Formula & Symmetry & Theory & Remark & Volume [Å3/atom] & measured \\
\hline
monoclinic InGaP$_2$ & Cm & DFT (PBEsol) & - & 23 & - \\
triclinic Li$_2$AlGaTe$_2$Se$_2$ & P1 & PET-OMat-S (machine-learned potential) & - & 27 & - \\
KRb5Br6 & Cm & PET-OMAD-S+D3(BJ) (machine-learned potential) & - & 37 & - \\
tetragonal EuCo$_2$Si$_2$ & I4/mmm & DFT (PBEsol) & - & 15 & - \\
α-PbO2-type stannic oxide & Pbcn & r2SCAN+D3(BJ)-ATM & - & 12 & SnO2 (P42/mnm): volume 11.97 Å³/atom (diffraction) \\
tetragonal Mg$_4$AgCu & I422 & DFT (PBEsol) & - & 19 & - \\
CaNiPd3Ga6 & P-6m2 & PET-OMat-S (machine-learned potential) & - & 17 & - \\
monoclinic W$_2$S$_3$Se & P2/m & GFN1-xTB (tight binding) & doubtful: it relaxed to a cell whose proportions differ from the given one's by over 8% & 17 & - \\
monoclinic Ge$_2$BiSbSe$_5$ & Cm & DFT-LDA & - & 25 & - \\
monoclinic HfZr$_2$O & C2 & SG4 & - & 17 & - \\
Rh2Sn & Pnma & HSE06 hybrid DFT & - & 16 & volume 15.94 Å³/atom (diffraction) \\
orthorhombic SrEuMg$_2$Bi$_4$ & Cmcm & HSE06 hybrid DFT & - & 32 & - \\
Au3Cu & Pm-3m & DFT (PBEsol) & - & 16 & volume 15.58 Å³/atom (diffraction) \\
hexagonal copper(I) hydride & P6$_3$mc & PET-OMAD-S (machine-learned potential) & - & 8 & volume 8.36 Å³/atom (diffraction) \\
K4Pt2TeSe3 & Cm & DFT (PBEsol) & - & 28 & - \\
tetragonal NaFe$_2$Sb$_2$ & I4/mmm & SevenNet-l3i5 (machine-learned potential) & - & 21 & - \\